{"compound": "Ni6AlSi", "space_group": "P4/mmm", "method": "r²SCAN", "volume [Å³ per atom]": 10.7}
{"compound": "Pd5HgP", "space_group": "P4/mmm, no. 123", "method": "r²SCAN", "volume [Å³ per atom]": 15.7}
{"compound": "La3TlO", "space_group": "Pm-3m, no. 221", "method": "r2SCAN+rVV10", "volume [Å³ per atom]": 25.9}
{"compound": "ordered SrGe0.9375Si0.0625O3", "space_group": "Fm-3m, no. 225", "method": "r2SCANh", "volume [Å³ per atom]": 10.8}
{"compound": "CrGeSbO6", "space_group": "P-42_1m, no. 113", "method": "HSE06", "volume [Å³ per atom]": 10.3}
{"compound": "lithium aluminum selenide", "space_group": "I-42d, no. 122", "method": "r²SCAN", "volume [Å³ per atom]": 23.2}
{"compound": "Ta12Al3BC8", "space_group": "P-62m, no. 189", "system": "treated as non-magnetic", "method": "r²SCAN", "volume [Å³ per atom]": 12.8}
{"compound": "Bi7Cu16O28(PO4)", "space_group": "C2, no. 5", "method": "r2SCAN+U", "volume [Å³ per atom]": 11.6}
{"compound": "ZrPd6Au5", "space_group": "Cmmm", "method": "r²SCAN", "volume [Å³ per atom]": 16.4}
{"compound": "RbAuS3", "space_group": "C2/c", "method": "r2SCAN+rVV10", "volume [Å³ per atom]": 26.8}
{"compound": "ordered Rb0.25Na0.75Ag2", "space_group": "P3m1, no. 156", "method": "r²SCAN", "volume [Å³ per atom]": 22.1}
{"compound": "K2NaGaP2", "space_group": "Ibam", "method": "r2SCAN+rVV10", "volume [Å³ per atom]": 24.9, "observed": "volume 25.56 Å³/atom (diffraction)"}
{"compound": "Ta2PdSe5", "space_group": "Cmcm, no. 63", "method": "r2SCAN+rVV10", "volume [Å³ per atom]": 23.0}
{"compound": "Y2HgTe", "space_group": "Cmcm, no. 63", "method": "r2SCAN+rVV10", "volume [Å³ per atom]": 27.5}
{"compound": "Ca2Rh3Sb", "space_group": "R-3m, no. 166", "method": "PBEsol", "volume [Å³ per atom]": 18.6}
{"compound": "CaNiC", "space_group": "P42/mmc", "method": "r²SCAN", "volume [Å³ per atom]": 15.8}